First-principles data

Eu5Nb4O16(AsO4) (I4_1/a) / DFT-r2SCAN / ρ_calc 6.61 g/cc / energy above the lowest-energy combination of other phases 3 meV atom⁻¹ / cohesion energy 6.19 eV atom⁻¹
FeCo2NiB4 (Pmm2) / DFT-r2SCAN / average volume per atom 7.8 Å³ per atom
perovskite KNiF3 / PBE0 / max. atomic moment 1.75 μB / magnetization 0.00 T / energy of the lowest non-ferromagnetic order relative to the ferromagnetic state -67 meV per magnetic atom [expt.: ordered moment = 1.9 μB (perovskite, for Ni, neutron diffraction)]
Cs2HgAsBr6 (Fm-3m) / r2SCAN+rVV10 / average volume per atom 33.8 Å³ per atom
HfNb3Co8 (R3m) / DFT-r2SCAN / ρ_calc 9.78 g/cc / energy above the lowest-energy combination of other phases 42 meV atom⁻¹ / cohesion energy 5.40 eV atom⁻¹ / DOS at the Fermi level 0.70 per eV per atom
Mn2F5 (C2/m) / r2SCAN+U / E_f -2.81 eV atom⁻¹
NaCrSe2 (R-3m) / r2SCAN+rVV10 / average volume per atom 20.4 Å³ per atom [expt.: volume = 20.34 Å³/atom (4 K, diffraction)]
CaPb2TeO6 (P2_1/c) / DFT-r2SCAN / shear modulus 40 GPa / modulus of elasticity 105 GPa
NH4ReO4 (I4_1/a) / DFT-PBE / E_f -1.14 eV atom⁻¹ [expt.: formation enthalpy = -945.6 kJ/mol (298 K)]
LaRu2AsP (P4/nmm) / DFT-r2SCAN / E_f -1.00 eV atom⁻¹
RbLuMg3Se5 (R3m) / r2SCAN+rVV10 / ρ_calc 4.44 g/cc / energy above the lowest-energy combination of other phases 19 meV atom⁻¹ / cohesion energy 4.09 eV atom⁻¹
Rb2CaH4 (I4/mmm), compare: mixture / DFT-PBE / DFT-PBE energy gap E_g 3.31 eV
Cs2CrCl4 (I41md) / DFT-PBE / average volume per atom 35.1 Å³ per atom
TlICl4 (C2/c) / DFT-r2SCAN / net magnetic moment μ 0.00 μB/atom
CoCrO4 (Cmcm) / r2SCAN+U / theoretical minimum vertical gap between the valence and conduction bands 1.78 eV
Fe3InTe3 (C2/m) / DFT-r2SCAN / net magnetic moment μ 0.00 μB/atom